First-principles data

Within GGA-PBEsol, N incorporated on the O sublattice (site 2 of 2) in ordered MgW$_{0.5}$Mo$_{0.5}$O$_3$ (space group R3) (1 of 24 replaced) (remark: doubtful: the cell isn't fully relaxed) is found to have a density of states within about 0.4 eV of the Fermi energy of 0.382 states/eV per atom, a DOS spin polarization near E$_F$ of -11.17 %, a net μ$_{spin}$ per cell of 3.66 μ_B and a max. atomic spin moment m$_s$ of 1.224 μ_B.
Within mBEEF, a two-dimensional (2D) nanosheet of LaTlI is found to have an ionization potential (IP) of 4.32 eV.
Within r2SCAN+D3(BJ), the (11-20) surface of Hf3N4 (space group R-3m) (8.5 Å film) is found to have a calculated minimum direct band gap of 1.161 eV. Measurements on bulk Hf3N4 (cubic (c-Hf3N4), I-43d) find a band gap of 1.8 eV.
Within HSE12s+SOC, the (101) surface of V5W4Ru (space group P4/mmm) (8.9 Å film) is found to have a density of states within about 0.2 eV of the Fermi energy of 0.535 states/eV per atom.
LaCo$_2$SiN (space group Cmcm) was studied in r²SCAN, where its net magnetization equals 0.47 μ_B/atom.
Within MACE-MPA-0 (machine-learned potential), Eu2PBr (space group R-3m) is found to have a mean atomic volume of 29.6 Å^3/atom. Experimentally, it has a volume of 30.39 Å³/atom (diffraction).
Within GGA-PBEsol, the (001) TaAl surface (space group I4$_1$/amd) (10.7 Å thick layer) is found to have a vacuum work function of 4.22 eV.
Neutral interstitial B in Hf$_3$ZrIn$_3$ (space group P6$_3$/m) (28 atoms per supercell, pure elements as reference) was studied in MS-PBEl (remark: doubtful: it includes the strain energy of another functional's geometry), where its E$_f$ equals -1.24 eV.
the (10$\bar{1}$0) Ca$_2$YGa$_6$ surface (space group P6/mmm) (6.3 Å thick layer) was studied in HSE, where its calculated bandgap equals 0.00 eV.
Within r²SCAN, the (100) TaRuO$_4$ surface (space group I4$_1$md) (10.2 Å thick layer) is found to have a surface energy per unit area of 1.29 J/m².
Si incorporated on the As sublattice in In$_6$P$_4$AsSb (space group P3m1) (1 of 4 replaced) was studied in GGA-PBEsol (remark: doubtful: the moment doesn't fit the electron count, so bands are partly filled on this k-mesh), where its calculated occupied-unoccupied gap equals 0.000 eV.
the (001) CoCr$_2$Te$_4$ surface (space group C2/m) (11.6 Å thick layer) was studied in HSE, where its vacuum work function equals 5.03 eV.